DFT results

## As2Ga4PSb [Cm, #8]
PET-OMAD-S (machine-learned potential) results
remark: without LO-TO splitting
ω_max(Γ): 341 cm⁻¹

## B20 CoSi [P213], -4.5% biaxial strain in the (001) plane
DFT (LDA) results
remark: without LO-TO splitting
ω_max(Γ): 519 cm⁻¹
observed: unstrained CoSi (P213): highest zone-centre phonon = 420 cm⁻¹ (single crystal, infrared reflectivity)

## GaN2Y [R-3m, #166]
DFT-PBEsol results
remark: without LO-TO splitting
ω_max(Γ): 585 cm⁻¹

## ordered CdS0.5Se0.5 [P3m1, #156], (0001) in-plane biaxial strain of +0.75%
DFT-PBEsol results
remark: without LO-TO splitting
ω_max(Γ): 259 cm⁻¹

## TaNb [Cmmm], +0.75% shear strain between [010] and [001]
SevenNet-l3i5 (machine-learned potential) results
remark: without LO-TO splitting
ω_max(Γ): 186 cm⁻¹

## ordered Cd0.5Zn0.5S [P3m1, #156]
DFT-PBEsol results
remark: without LO-TO splitting
ω_max(Γ): 325 cm⁻¹

## AlInO3 [R3m, #160], (10-10) biaxial strain, ε_∥ = -2.25%, ε_⊥ = 0
DFT-PBE results
remark: without LO-TO splitting
ω_max(Γ): 680 cm⁻¹

## ordered CdS0.5Te0.5 [P-4m2, #115], (110) in-plane biaxial strain of +0.5%
DFT-PBE results
remark: without LO-TO splitting
ω_max(Γ): 218 cm⁻¹

## rock-salt GeS, at a pressure of 10 GPa
DFT-PBEsol results
remark: doubtful; without LO-TO splitting
ω_max(Γ): 94 cm⁻¹

## ordered W0.5Mo0.5Se2 [P-6m2, #187], (0001) in-plane biaxial strain of +1.5%
PET-OMat-S+D3(BJ) (machine-learned potential) results
remark: without LO-TO splitting
ω_max(Γ): 342 cm⁻¹

## AlCu3Ni [R3m, #160]
PET-OMat-S (machine-learned potential) results
remark: without LO-TO splitting
ω_max(Γ): 325 cm⁻¹

## As2Ga3Sb [I-4m2, #119]
PET-OMAD-S (machine-learned potential) results
remark: without LO-TO splitting
ω_max(Γ): 245 cm⁻¹

## Mg3P2 [P-3m1]
WC results
remark: without LO-TO splitting
ω_max(Γ): 337 cm⁻¹

## CuIr [P-6m2, #187]
PET-OMat-S (machine-learned potential) results
remark: without LO-TO splitting
ω_max(Γ): 233 cm⁻¹

## AgCuIn4 [I422], +2% uniaxial strain along [001]
PET-MAD-S 1.6 (machine-learned potential) results
remark: without LO-TO splitting
ω_max(Γ): 162 cm⁻¹

## HfTiN2 [P4/mmm]
SevenNet-0 (machine-learned potential) results
remark: without LO-TO splitting
ω_max(Γ): 408 cm⁻¹

## Al2GeO7Si [Cm, #8]
DFT-r2SCAN results
remark: without LO-TO splitting
ω_max(Γ): 1125 cm⁻¹

## c-AsB, (001) biaxial strain, ε_∥ = -2.4%, ε_⊥ = 0
GFN1-xTB (tight binding) results
remark: without LO-TO splitting
ω_max(Γ): 751 cm⁻¹
observed: unstrained AsB (zinc blende, F-43m): highest zone-centre phonon = 698 cm⁻¹ (single crystal, 294 K, Raman spectroscopy)

## AgCuZr4 [C2/m, #12]
PET-OMAD-S (machine-learned potential) results
remark: without LO-TO splitting
ω_max(Γ): 214 cm⁻¹

## CuMo2 [P-3m1, #164]
MACE-MPA-0 (machine-learned potential) results
remark: without LO-TO splitting
ω_max(Γ): 216 cm⁻¹

## Co2RhRu [P3m1, #156]
DFT (LDA) results
remark: without LO-TO splitting
ω_max(Γ): 317 cm⁻¹

## Al6As5P [P3m1, #156]
GFN1-xTB (tight binding) results
remark: without LO-TO splitting
ω_max(Γ): 420 cm⁻¹

## La2NiSb4Zn [P-4m2, #115]
PET-OMat-S (machine-learned potential) results
remark: without LO-TO splitting
ω_max(Γ): 175 cm⁻¹

## CaO8Sc2Si2 [P-3c1, #165]
MACE-MPA-0 (machine-learned potential) results
remark: without LO-TO splitting
ω_max(Γ): 1058 cm⁻¹

## CdHgSeTe [Pmm2, #25]
Stillinger-Weber (force field) results
remark: without LO-TO splitting
ω_max(Γ): 232 cm⁻¹

## GeSi2 [P3m1, #156], -3% [0001] uniaxial strain, lateral dimensions fixed
PET-OMat-S (machine-learned potential) results
remark: without LO-TO splitting
ω_max(Γ): 495 cm⁻¹

## Ta4RhAl11 [C222]
MACE-MPA-0 (machine-learned potential) results
remark: without LO-TO splitting
ω_max(Γ): 376 cm⁻¹

## TiNb4VN6 [P3m1]
MACE-MPA-0 (machine-learned potential) results
remark: without LO-TO splitting
ω_max(Γ): 520 cm⁻¹

## LaAlY2O6 [P3m1]
SevenNet-l3i5 (machine-learned potential) results
remark: without LO-TO splitting
ω_max(Γ): 655 cm⁻¹

## hexagonal close-packed Ti
DFT (LDA) results
remark: without LO-TO splitting
ω_max(Γ): 207 cm⁻¹

## ordered SrBr0.5I1.5 [P3m1, #156]
BLYP+D3 results
remark: without LO-TO splitting
ω_max(Γ): 154 cm⁻¹

## ordered Sn0.125Si0.875 [P-43m, #215], +0.5% axial strain in the [110] direction
DFT-r2SCAN results
remark: without LO-TO splitting
ω_max(Γ): 487 cm⁻¹